Simulation summary

* CaK2IBr3 (space group Cm): DFT (r2SCAN) calculated band-gap energy 4.20 eV
* Hg4BrCl5I2 (space group Fmm2): r2SCAN+D3(BJ) calculated band-gap energy 1.27 eV
* wurtzite BeO (space group P63mc), -2.25% [0001] uniaxial strain: hybrid DFT (HSE06) calculated band-gap energy 9.60 eV [observed: unstrained BeO (P63mc): band gap 10.6 eV]
* CuAgS4O10 (space group P-1), on the lattice of CuAgSe4O10: HSE06+D3(BJ) calculated band-gap energy 1.43 eV
* NbMo2VSi4 (space group Pmm2): r2SCAN+D3(BJ)+SOC calculated band-gap energy 0.00 eV
* Ga2O3 (space group R-3), fixed Al2O3 cell: r2SCANh calculated band-gap energy 5.72 eV [observed: unstrained Ga2O3 (beta, monoclinic, C2/m): band gap 4.6 eV (powder, 300 K, diffuse reflectance)]
* Mo6IrPt (space group Pm-3): HSEsol calculated band-gap energy 0.00 eV
* ZnPtSc (space group I4mm): DFT (PBEsol) calculated band-gap energy 0.00 eV
* CdRbP (space group P63/mmc), fixed KCdP cell: TPSS calculated band-gap energy 0.48 eV
* rhombohedral BiBa2SbO6: DFT (PBEsol) calculated band-gap energy 1.85 eV
* CuWTi2 (space group P4/mmm): r2SCAN+rVV10 calculated band-gap energy 0.00 eV
* Ge4Si3C (space group P3m1): MS2 calculated band-gap energy 0.00 eV
* PbK2Sb2 (space group Ibam): vdW-DF2 calculated band-gap energy 0.00 eV
* AuLaBaS2Se (space group Cmcm): DD-PBE0 calculated band-gap energy 2.51 eV
* Rh3NiRu4P4 (space group P-43m): BEEF-vdW calculated band-gap energy 0.00 eV
* AlCoMnTa (space group F-43m), under 4.5 GPa pressure: DFT (PBEsol) (remark: doubtful: the gap is so narrow that the bands may be crossed or inverted) calculated band-gap energy 0.13 eV
* AlGa2P3 (space group I-4m2), (001) plane strained biaxially by +1.5%, remaining dimensions unchanged: DSH calculated band-gap energy 2.29 eV
* VLiSe3 (space group Cm): PBEsol+DMFT calculated band-gap energy 0.70 eV
* GaHg2CuS4 (space group I-4): PBEsol+D3(BJ) calculated band-gap energy 0.00 eV
* BiY3O7 (space group Cmcm): DD-r2SCANH calculated band-gap energy 3.66 eV
* SnHf3O8 (space group I-42m): r2SCAN+rVV10 calculated band-gap energy 4.44 eV
* CuAgSb (space group F-43m), biaxial ε∥ = -3%, (001) plane: DFT (LDA) calculated band-gap energy 0.00 eV
* zinc-blende BeSe (space group F-43m): DSH calculated band-gap energy 3.97 eV [observed: band gap 4.3 eV (adamantine, 300 K)]
* AgLaRb2I6 (space group P-3m1), fixed Cs2LaAgI6 cell: DFT (PBEsol) calculated band-gap energy 2.29 eV
* Cd5Mg2STe6 (space group R3m): GW (G₀W₀@r2SCAN) calculated band-gap energy 1.41 eV
* TeO2 (space group Fdd2), (001) plane strained biaxially by +3%, remaining dimensions unchanged: r2SCAN+rVV10 calculated band-gap energy 3.26 eV [observed: unstrained TeO2 (P43212): band gap 3.69 eV (powder, 295 K, diffuse reflectance)]
* Ti3C (space group R-3c): vdW-DF2 calculated band-gap energy 0.00 eV
* Ta2Mo (space group P4/mmm): HSE03 calculated band-gap energy 0.00 eV
* GaCl (space group Cmcm), +1.6% [001] uniaxial strain: r2SCAN+D3(BJ) (remark: doubtful: it relaxed to a cell whose proportions differ from the given one's by over 8%) calculated band-gap energy 0.66 eV
* CuKCs2F6 (space group Fm-3m), biaxial ε∥ = -0.8%, (111) plane: hybrid DFT (HSE06) calculated band-gap energy 4.19 eV
* Al3Cu2 (space group P-3m1), applied [11-20]–[0001] shear of +3.6%: DFT (PBEsol) calculated band-gap energy 0.00 eV
* MoW2S6 (space group Cm), biaxial ε∥ = +2.4%, (001) plane: rVV10 calculated band-gap energy 0.91 eV